DFT results

When Fe4ZnS5 (space group P4/n, No. 85) is calculated with r²SCAN, the maximum local magnetic moment is 3.17 Bohr magnetons, the volume magnetization μ0M is 0.00 T and the lowest energy among non-FM spin configurations, referenced to FM is -178.4 meV per magnetic atom.
When LaGeSi (space group Cmcm, No. 63) is calculated with GGA-PBE, the net magnetic moment μ is 0.00 μ_B/atom.
In experiments on ZnBi2O6 (P42/mnm), the band gap is 1.8 eV (approximate, n-type conducting). We ran r2SCAN+rVV10 on ZnBi2O6 (space group P-31m, No. 162) and found that its calculated band gap is 0.11 eV.
When TaCsB2O6 (space group Cc, No. 9) (gap: HSE06, wavelength: 589, thickness: 500) is calculated with r2SCAN+rVV10, the calculated Kane energy parameter of the lowest vertical band-to-band transition is 0.00 eV.
Measurements on CuOHCl (hexagonal) find a density of 3.78 g/cm³. When belloite (CuOHCl) is calculated with r2SCAN+rVV10, the crystal density is 3.85 g/cm³, the formation energy with respect to competing phases is -8 meV atom⁻¹ and the cohesive energy per atom is 3.58 eV/atom.
Experimentally, PdF3 (R-3) has an ordered moment of 1.75 μB (powder, for Pd, neutron diffraction) and a saturation moment per atom of 0.225 μB (LiSbF6 type, 4.2 K, magnetization vs 1/H). We ran r²SCAN on palladium trifluoride (PdF3) (space group R-3, No. 148) and found that its maximum local magnetic moment is 1.29 Bohr magnetons, its volume magnetization μ0M is 0.23 T and its lowest energy among non-FM spin configurations, referenced to FM is 6 meV per magnetic atom.
When PtTa3 (space group Pm-3n, No. 223) is calculated with r²SCAN, the crystal density is 17.80 g/cm³, the cohesive energy per atom is 7.85 eV/atom and the total density of states (TDOS) at EF is 1.23 per eV per atom.
When SmTl5Te4 (space group P-1, No. 2) is calculated with HSE (remark: 4f levels left out), the calculated band gap is 0.95 eV.
We ran HSE on Li4NbSe2Cl3 (space group P63/mmc) and found that its calculated band gap is 1.60 eV.
We ran r²SCAN on LiRbCsI3 (space group Cmcm, No. 63) and found that its average volume per atom is 43.4 Å³/atom.
We ran r2SCAN+U on Li8V9O12(AsO4)7 (space group Pm) and found that its crystal density is 3.61 g/cm³ and its formation energy with respect to competing phases is 32 meV atom⁻¹.
We ran r²SCAN on Lu4PbRbTe4 (space group R-3m, No. 166) and found that its elastic shear modulus is 27 GPa and its Young's modulus (Y) is 68 GPa.
When potassium digermanate (K2Ge2O5) (space group P-43m, No. 215) is calculated with r²SCAN, the net magnetic moment μ is 0.00 μ_B/atom.
In the lab, SiO2 (amorphous, fused silica) shows a bulk modulus of 37 GPa (298 K, adiabatic). When silica (SiO2) (space group Cc, No. 9) is calculated with r²SCAN, the bulk modulus B0 is 21 GPa.
We ran r²SCAN on GaMnTi (space group P-62m, No. 189) and found that its heat of formation is -0.40 eV/atom.
When Al2Co3Si (space group P-3m1, No. 164) is calculated with r²SCAN, the maximum local magnetic moment is 0.66 Bohr magnetons, the volume magnetization μ0M is 0.26 T, the spin polarization ratio at the Fermi energy (absolute value) is 55 % and the lowest energy among non-FM spin configurations, referenced to FM is 9 meV per magnetic atom.